Task: estimate the DFT-r2SCAN result for V2AlF9 (P-3m1).
Answer: calculated largest spacing between adjacent energy levels near the Fermi level 0.507 eV and calculated E_gap (HOMO-LUMO) 0.323 eV

Task: estimate the DFT-PBEsol result for PrRuSi (P4/nmm).
Answer: lattice parameter a 4.164 Å and cell parameter along the c axis 6.709 Å
Measurements on it find a = 4.192, c = 6.88 Å (diffraction).

Task: estimate the PET-OMat-S+D3(BJ) (machine-learned potential) result for ordered SrScAgTe0.5Se2.5 (Cm).
Answer: transverse elastic wave velocity in the polycrystal 2.173 km/s and Debye temperature Θ_D from the average sound velocity 250.0 K

Q: What does DFT (LDA) give for a (001)-cut slab of YCoAl2 (ca. 14 Å thick, outermost aluminum exchanged for silicon)?
A: The work function is 4.32 eV.

Q: What does DD-r2SCANH give for tetragonal strontium titanium trioxide?
A: The calculated largest spacing between adjacent energy levels near the Fermi level is 3.807 eV and the calculated E_gap (HOMO-LUMO) is 3.807 eV.
As measured, it has a band gap of 3.26 eV (perovskite, single crystal, 3 K, optical absorption).

Q: What does DFT (LDA) give for CaAl2Se2Te2 (Cccm)?
A: The hole conductivity effective mass (directional harmonic mean) is 0.460 mₑ.

Task: estimate the DFT-PBEsol result for the Co2Ni2InSb(11-20) surface (P-6m2) (6.4 Å thick layer) (remark: not the ground state).
Answer: γ_surf 1.38 J/m²

Q: What does N12 give for a neutral Sr vacancy defect (Vac_Sr) in Sr3RuO6 (R-3) (40-atom cell, μ_i = μ_i(pure element)) (remark: doubtful: it includes the strain energy of another functional's geometry)?
A: The E_form is 6.34 eV.

Q: What does DFT-HSE06 give for a neutral La vacancy defect (Vac_La) in La6SnO12 (R-3) (periodic cell with 38 atoms)?
A: The DOS within ~0.4 eV of E_F is 0.686 states/eV per atom.

Task: estimate the HSE12s result for ordered Na0.5Li0.5B6C (Pm).
Answer: atomic volume 7.6 Å3/atom

Q: What does HISS give for neutral antisite Pt on the Zr sublattice (Pt_Zr) (4-fold site) in Zr6PtGe2 (P31m) (periodic cell with 27 atoms)?
A: The DOS within ~0.4 eV of E_F is 0.608 states/eV per atom.

Q: What does SevenNet-0 (machine-learned potential) give for Li2TlAsS4 (I-42m) (remark: doubtful: it relaxed to a cell whose proportions differ from the given one's by over 8%)?
A: The enthalpy of formation is -0.65 eV/atom.